Computed values

SnSi7C8 [R3m] (+3.6% shear strain between [0001] and [1-100]) was studied in revTPSS, where its mh* (harmonic average over directions) equals 0.595 m0. Within PBE+D3(BJ), trigonal YI3 (yttrium iodide) [P-31m] (same cell size and shape as BiI3) (remark: without LO-TO splitting) is found to have a top zone-centre optical mode of 187 cm-1. Within PET-OMat-S (machine-learned potential), tetragonal Ti-Mo-Al compound Ti5MoAl10 [P4mm] is found to have a modulus of rigidity (Hill average) of 68.84 GPa, a VRH Young's modulus of 171.4 GPa, a C11 of 163.9 GPa, a C12 of 99.00 GPa, a C13 of 73.00 GPa and a C33 of 190.1 GPa. Within LDA, MoCrSb4 [P2] (on the lattice of MoCrBi4) is found to have a mean density of states in a window of roughly ±0.4 eV centred on EF of 0.833 states/eV per atom and a largest on-site spin moment of 3.001 μ_B. Cd2SnSe2Te [P3m1] (at 1.5 GPa) was studied in PBE, where its volume change equals -2.688 %. Within PBEsol, rock-salt LuSe [Fm-3m] is found to have a mean density of states in a window of roughly ±0.2 eV centred on EF of 0.459 states/eV per atom, a ⟨vF⟩ of 8.837 10⁵ m/s, a modulus of rigidity (Hill average) of 30.21 GPa, a VRH Young's modulus of 81.89 GPa, a C11 of 241.7 GPa and a C12 of 20.91 GPa. monoclinic Ti2GeO6 [C2] was studied in vdW-DF2, where its E_form equals -2.71 eV per atom. Within PBEsol, In3AlP4 [P3m1] is found to have a bulk modulus B0 of 71 GPa. Within LDA, orthorhombic W3MoS8 (tungsten molybdenum sulfide) [Imm2] (-1.5% strain applied along the [100] axis) is found to have a strain energy of 3.068 meV/atom and a uniaxial normal stress (compression negative) of -3.916 GPa. Si2GeSn [P-4m2] (+1.2% biaxial strain in the (001) plane) was studied in HSE06, where its calculated minimum direct band gap equals 0.740 eV. When unstrained AlCu (C2/m) is measured, the volume is 14.03 Å³/atom (diffraction). rhombohedral Al-Cu compound AlCu [R-3m] ((10-10) in-plane biaxial strain of -0.5%) was studied in EAM (force field), where its V/N equals 13.3 Å^3/atom. WMo3S8 [Pmm2] (-2.4% biaxial strain in the (010) plane) was studied in PBE+D3(BJ), where its a equals 3.074 Å, its b equals 12.19 Å, its c lattice constant equals 5.324 Å, its ρ equals 6.064 g/cm^3, its average distance from each atom to its closest neighbor equals 2.385 Å and its shortest W–X distance (X in the first shell) equals 2.386 Å. WMoO6 [Cmm2] (-1.5% uniaxial strain along [001]) was studied in PBE, where its calculated band gap equals 1.34 eV. rhombohedral Hf2Ti3N5 (hafnium titanium nitride) [R-3m] (+2% strain applied along the [0001] axis) was studied in WC, where its mean density of states in a window of roughly ±0.2 eV centred on EF equals 0.392 states/eV per atom. Within HSE03, cubic perovskite NbKO3 is found to have a calculated band gap of 2.51 eV. Within rigid-ion Morse (force field), orthorhombic Ge3SiO8 [Cmmm] ((001) in-plane biaxial strain of +1%) is found to have a strain energy of 2.662 meV/atom and a half-trace of the in-plane stress tensor (compression negative) of 4.546 GPa. In experiments on Ag (fcc, Fm-3m), the bulk modulus is 100.7 GPa. Within LDA, hcp Ag is found to have a bulk modulus B0 of 135 GPa. Within PET-OMat-S (machine-learned potential), rhombohedral Al3Ga2P3As2 [R3m] is found to have a C44 of 39.06 GPa. Within PBE, α-PbF2 [Pnma] (under biaxial strain of +1% in the (010) plane, other dimensions fixed) (remark: doubtful) is found to have an effective mass of electrons of 0.82 m0. Within PBE, PtCoSi2 [Pmc21] (+2.4% uniaxial strain along [100], other dimensions held) is found to have an average distance from each atom to its closest neighbor of 2.321 Å, a shortest Co–X distance (X in the first shell) of 2.289 Å and a first-shell Co bond distance (max.) of 2.909 Å. Within AM05, a nanosheet of VZrSb2Cl2 (remark: doubtful: it includes the strain energy of another functional's geometry) is found to have an E_form of -0.71 eV per atom. Within PBE, monoclinic LaYCo4P4 (lanthanum yttrium cobalt phosphide) [C2/m] ((001) in-plane biaxial strain of -2%) is found to have a first-shell Co bond distance (max.) of 2.329 Å and a (001) out-of-plane strain of 1.028 %. zinc-blende CdO was studied in PBEsol, where its modulus of rigidity (Hill average) equals 15.40 GPa, its VRH Young's modulus equals 44.04 GPa, its C11 equals 112.8 GPa, its C12 equals 100.8 GPa and its C44 equals 28.38 GPa. hexagonal Ir-Cu compound IrCu [P-6m2] was studied in PBEsol, where its V/N equals 13.0 Å^3/atom.